First-principles data

magnesium cyanamide (space group P6_3/mmc) (strained +6.75% in shear between [1-100] and [0001]) was studied in OFR2, where its strain-induced change in total energy equals 0.489 meV per atom and its shear stress equals 0.426 GPa.
ZrPtPdMg (space group F-43m) was studied in DFT-PBEsol, where its frequency of the lowest Γ-point optical mode (negative values denote imaginary frequencies) equals 82.63 cm⁻¹.
Within DFT (LDA), CaAg2In (space group Fm-3m) (at 6 GPa) is found to have a frequency of the lowest Γ-point optical mode (negative values denote imaginary frequencies) of 90.70 cm⁻¹.
SnTiS3Se (space group Pm) was studied in HSEsol, where its density of states within about 0.2 eV of the Fermi energy equals 0.126 states/eV per atom.
Within DFT-PBEsol, AlBN2 (space group Pmc2_1) (-1% (001) biaxial strain) is found to have a strain-induced change in total energy of 3.012 meV per atom and a mean in-plane stress σ∥ (positive = tensile) of -5.984 GPa.
the copper niobium arsenide Cu2NbAs2 (space group P-3m1) was studied in DFT (LDA), where its density of states within about 0.2 eV of the Fermi energy equals 0.631 states/eV per atom.
chalcopyrite CdSiAs2 (space group I-42d) (-1% biaxial strain in the (100) plane) was studied in hybrid DFT (HSE06) (remark: without LO-TO splitting), where its highest-frequency Γ mode without LO–TO splitting equals 401 cm⁻¹.
Ca2Sr6N4Se (space group R3m) (-0.8% (0001) biaxial strain) was studied in SCAN+rVV10, where its calculated VBM–CBM gap equals 0.44 eV.
Within DFT (r2SCAN), NaAuTe (space group F-43m) is found to have an average volume per atom of 25.8 Å³ per atom. Experimentally, NaAuTe (P63/mmc) has a volume of 25.54 Å³/atom (diffraction).
ScZn2NiB (space group P4/mmm) was studied in DFT-PBEsol, where its E_f equals -0.08 eV atom⁻¹.
intermetallic Mg2AuAg (space group Fm-3m) was studied in hybrid DFT (HSE06), where its density of states within about 0.2 eV of the Fermi energy equals 0.238 states/eV per atom and its Fermi-surface average of vF equals 14.43 10⁵ m/s.
VF5 (space group P4/n) (at 3 GPa) was studied in vdW-DF2, where its calculated smallest valence-to-conduction band gap at the same k-point equals 3.096 eV.